Simulation summary

formula  symmetry  case  theory  remark  result  measured
Cr4Ge2CN  P-3m1  spins alternating (11-20) planes  PBEsol  -  total magnetic moment per atom 0.00 μ_B/atom  -
RuFeIr4  Pmmm  -  PBEsol  -  volume 13.5 Å^3/atom  -
Si5C  Fmmm  -  r2SCAN  -  formation energy 0.48 eV per atom  -
Cs2HfF4I2  I4/mmm  -  PBEsol  -  volume 32.9 Å^3/atom  -
BaMgZn2  R3m  -  r2SCAN  -  volume 27.5 Å^3/atom  -
CaCu2Sn2  Cmcm  -  SevenNet-0 (machine-learned potential)  -  energy relative to the C2/m phase 24.03 meV per atom  -
Ta4VW  Pmma  -  HSE06  doubtful: it includes the strain energy of another functional's geometry  formation energy -0.03 eV per atom  -
C15 NbCo2  -  -  vdW-DF  -  density of states within about 0.2 eV of the Fermi energy 1.744 states/eV per atom; polycrystalline shear modulus in the Voigt-Reuss-Hill approximation 106.2 GPa; Hill-averaged Young's modulus 274.5 GPa; elastic stiffness constant C11 334.8 GPa; elastic stiffness constant C12 163.1 GPa; elastic stiffness constant C44 122.4 GPa  Young's modulus 290 GPa (nanoindentation)
FeCoSi  Pnma  7.5 GPa  r2SCAN  -  total magnetic moment per atom 1.06 μ_B/atom  -
Lu3Cu3SeS5  P31m  -  r2SCAN  -  mh* (harmonic average over directions) 0.546 mₑ  -
Ti2Fe2Rh2ZnAl  P-4m2  -  AM05  -  density of states within about 0.2 eV of the Fermi energy 0.872 states/eV per atom; spin polarisation in the vicinity of the Fermi level -35.40 %; maximum spin magnetic moment on a single atom 0.262 μ_B  -
Mo2GeSe6  C2/m  on the lattice of Mo2PtSe6  TASK  -  calculated bandgap 0.00 eV  -